When trigonal CdF6Hf in No. 147 is calculated with BEEF-vdW, the electron effective mass is 1.30 m_0. We ran EV93 on cubic AlF6La in No. 225 (uniaxial strain ∥ [110]: +1%) and found that its calculated bandgap energy is 6.29 eV. When orthorhombic Ge3SeTe2 in No. 59 (uniaxial ε_[100] = +2.4%, ε⊥ = 0) is calculated with HSE06, the calculated bandgap energy is 0.62 eV. We ran LMBJ on AgHgSI in Pmma (+2.4% biaxial strain in the (001) plane, other dimensions held) (remark: doubtful) and found that its harmonic mean of the directional hole effective masses is 1.674 m_0. Experimentally, AgInTe2 (I-42d) has a volume of 33.02 Å³/atom (diffraction). When tetragonal silver indium telluride in No. 122 is calculated with PET-OMat-S (machine-learned potential), the mean atomic volume is 35.1 A^3/atom. We ran MACE-MPA-0 (machine-learned potential) on rhombohedral AlCu3Ni3Rh in No. 160 (remark: without LO-TO splitting) and found that its highest optical phonon frequency at Γ is 312 cm^-1. We ran r2SCAN on tetragonal Ca4ClS2Sb in No. 139 and found that its harmonic mean of the directional hole effective masses is 0.454 m_0, its VRH shear modulus G is 31.63 GPa, its VRH Young's modulus is 77.35 GPa, its elastic stiffness constant C11 is 109.2 GPa and its elastic stiffness constant C12 is 18.31 GPa. When trigonal HfSe5Te5Ti4 in No. 156 is calculated with HSE06, the DOS near EF (about ±0.4 eV) is 0.281 states/eV per atom. When C6H2Br2N2O in P212121 (at 4 GPa) is calculated with BLYP+D3(BJ), the electron effective mass is 3.56 m_0. When rhombohedral Ge4Pd2Pt in No. 166 is calculated with HISS, the mean atomic volume is 17.2 A^3/atom. We ran vdW-DF-cx on tetragonal Ba2F2IrNb2Rh in No. 115 and found that its DOS near EF (about ±0.2 eV) is 0.940 states/eV per atom. We ran PET-OMAD-S (machine-learned potential) on orthorhombic In4S3Si in No. 65 and found that its mean atomic volume is 21.4 A^3/atom. We ran PBEsol on Cd5STe4 in C2/m and found that its mean atomic volume is 25.5 A^3/atom. When Co2Pt in Cmcm (-1.2% uniaxial strain along [100]) is calculated with PBEsol, the strain energy per atom is 1.395 meV per atom and the uniaxial tensile stress (negative in compression) is -2.840 GPa. When trigonal Hf2Ni3Si4 in No. 164 (fixed Ti2Ni3Si4 cell) is calculated with PBEsol, the DOS near EF (about ±0.2 eV) is 0.455 states/eV per atom. We ran PBEsol on tetragonal MgSr4Te5 in No. 139 and found that its mean atomic volume is 34.4 A^3/atom.